| formula | symmetry | case | experiment | functional | remark | result |
|---|---|---|---|---|---|---|
| GaInN2 (0 1 0) surface | Pmc21 | 11.6 Å thick | - | BEEF-vdW | - | electron affinity (EA) 4.54 eV |
| Ni5GeAs2 (0 0 1) surface | Immm | 5.6 Å thick | - | r²SCAN | - | mean nearest-neighbour (NN) spacing 2.410 Å; extent of the slab's atomic coordinates along the surface normal 4.671 Å; min. internuclear distance 2.335 Å |
| GaIn3P4 | Pm | - | In0.75Ga0.25P (P63mc): band gap 1.6 eV (nanostructure, 10 K, photoluminescence assigned to band-to-band emission) | LDA | - | theoretical largest gap near EF 0.455 eV; theoretical E_gap (HOMO-LUMO) 0.455 eV |
| V2Te9 | C2/c | neutral F at an interstitial site, simulation box of 44 atoms | - | rVV10 | doubtful: the run may have ended in a false, metastable or unconverged electronic or spin state | total spin magnetic moment of the cell 3.006 μ_B |